Crystal  Symmetry  Case  lab value  Theory  Result
L10 NiFe  P4/mmm, tetragonal  -  NiFe (alloy, Fm-3m): ordered moment = 2.6 μB (for Fe, neutron diffuse scattering)  DFT-PBEsol  near-Fermi-level density of states (DOS, window half-width ≈ 0.4 eV) 0.833 states/eV per atom; spin polarization ratio near the Fermi energy -20.66 %; largest atomic spin magnetic moment 2.564 Bohr magnetons
Ga2AlNAs2  Cm, monoclinic  (010) facet, thickness t = 5.6 Å  -  mBEEF  calculated bandgap energy 1.05 eV
CaCu2Sb2O4Se2  C2/m, monoclinic  Bi-for-Sb substitution (Bi(Sb)), site fraction 1/8  -  r2SCAN+D3(BJ)  near-Fermi-level density of states (DOS, window half-width ≈ 0.4 eV) 0.349 states/eV per atom
Ta2Co  I4/mcm  Cd substituting for Ta, 1 in 16  -  DFT-r2SCAN  near-Fermi-level density of states (DOS, window half-width ≈ 0.4 eV) 0.883 states/eV per atom
TiW7  Im-3m, cubic  Zr-for-Ti substitution (Zr(Ti)), site fraction 1/4  -  DFT-HSE06  near-Fermi-level density of states (DOS, window half-width ≈ 0.4 eV) 0.357 states/eV per atom
Zr5TaCoGa2  Cm  close pair  -  PET-OMAD-S (machine-learned potential)  defect–defect interaction energy (negative if attractive) 0.339 eV
Mg2Cd3SSe4  Imm2, orthorhombic  -  -  DFT-HSE06  calculated maximum gap around the Fermi energy 2.309 eV; calculated ε(lowest unoccupied) − ε(highest occupied) 2.309 eV
Ti2Ir3Rh3  P-6m2  V substituting for Ti (site 2 of 2), 1 in 6  -  HISS  near-Fermi-level density of states (DOS, window half-width ≈ 0.4 eV) 0.542 states/eV per atom
CsCuF3  P4/mbm, tetragonal  (100) facet, thickness t = 12.9 Å  -  SevenNet-0 (machine-learned potential)  γ_surf 0.16 J m-2
WSSe  Pm, monoclinic  neutral W vacancy (V(W)) (next to 2 S and 4 Se), cell size N_atoms = 24  -  rev-vdW-DF2  calculated ε(lowest unoccupied) − ε(highest occupied) 0.000 eV
Ga4BAs5  I-4, tetragonal  neutral As vacancy (V(As)) (next to 4 Ga), 40-atom supercell, referenced to the pure elements  -  PET-OMat-S (machine-learned potential)  E_f 2.65 eV
LaRhGe  C2/m  (110) surface, 8.2 Å film  -  r2SCAN+SOC  near-Fermi-level density of states (DOS, window half-width ≈ 0.2 eV) 0.809 states/eV per atom
Ti2AgAl3  P3m1, trigonal  (11-20) facet, thickness t = 7.3 Å  -  HSE12s  work function Φ 3.77 eV
TmVO4  I41/a  (001) surface, 5.5 Å film  -  DFT-HSE06  net magnetization 0.33 Bohr magnetons per atom
ordered WS1.5Te0.5  -  Ta-for-W substitution (Ta(W)) (next to 5 S and 1 Te) in a sheet, site fraction 1/12  -  DFT-r2SCAN  substitution energy E_sub -0.80 eV
La8AuZn2  P-1, triclinic  neutral Au antisite on the Zn site (Au(Zn)), 33-atom supercell, referenced to the pure elements  -  DFT-r2SCAN  E_f -1.05 eV
ScRu4Sn6  I-42m, tetragonal  (001) facet, thickness t = 9.8 Å  -  SevenNet-l3i5 (machine-learned potential)  γ_surf 1.00 J m-2
Mg2CdS2Se  Cmc2_1, orthorhombic  (100) facet, thickness t = 18.5 Å  -  r2SCAN+D4  conduction band minimum below the vacuum level 3.35 eV
MoNi5  P-62m, hexagonal  -  -  DFT-PBEsol  near-Fermi-level density of states (DOS, window half-width ≈ 0.4 eV) 1.137 states/eV per atom
AlGaSeSTe  Cc, monoclinic  -  -  DFT-r2SCAN  reflectivity at 589 nm 21.51 %; n at 589 nm 2.730; k at 589 nm 0.000; n at 193 nm 2.094; k at 193 nm 1.960
Zr2In  P6_3/mmc, hexagonal  -  -  PET-OMAD-S (machine-learned potential)  K0 101 GPa
Ti6Al7  R-3m  neutral Ti vacancy (16-fold site), 52-atom cell, Ti-rich  -  DFT-PBEsol  E_f 2.71 eV
In2Al2BAs5  R3m  (11-20) surface, 4.0 Å film  -  TM  IP 5.27 eV
SrAu2Ga2  P4/nmm, tetragonal  neutral Ga vacancy (V(Ga)) (5-fold site), cell size N_atoms = 30  -  BEEF-vdW  near-Fermi-level density of states (DOS, window half-width ≈ 0.4 eV) 0.449 states/eV per atom